Calculated properties

Al2Ga2BAs5 (R3m) was studied in PET-OMAD-S (machine-learned potential), where its volume equals 21.0 Å³ per atom.
Within PET-OMat-S (machine-learned potential), Pb4CdS3Se2 (I4mm) is found to have a volume of 27.1 Å³ per atom.
CH4 (I-43m) (at 1 GPa) was studied in r2SCAN+D3(BJ) (remark: doubtful: two programs disagree under rVV10), where its volume equals 7.9 Å³ per atom.
Within PET-OMat-S (machine-learned potential), AgSbSe (C2/m) is found to have a volume of 26.7 Å³ per atom.
Within DFT (PBEsol), Ni5Sc (F-43m) (-0.8% biaxial strain in the (111) plane) is found to have a volume of 11.8 Å³ per atom. Experiment gives unstrained Ni5Sc (P6/mmm) a volume of 12.34 Å³/atom (diffraction).
ordered Ba0.5Sr0.5AgP (P-3m1) was studied in r2SCAN meta-GGA, where its volume equals 24.7 Å³ per atom.
Within DFT (PBEsol), Ni3PtFeCu (P4mm) is found to have a volume of 11.6 Å³ per atom.
Within DFT (PBEsol), Pb3SnSe4 (R-3m) is found to have a volume of 27.8 Å³ per atom.
Within rVV10, spinel Ga2CuO4 (Fd-3m) is found to have a volume of 10.9 Å³ per atom.
NiIrW2 (Pmm2) (-3% uniaxial strain along [100]) was studied in BEEF-vdW, where its volume equals 14.3 Å³ per atom.
TiAl5Mo3Ni3 (Cmm2) was studied in DFT (PBEsol), where its volume equals 13.5 Å³ per atom.
Within AM05, GaCuPdBa (R3m) (+3% biaxial strain in the (0001) plane) is found to have a volume of 23.8 Å³ per atom.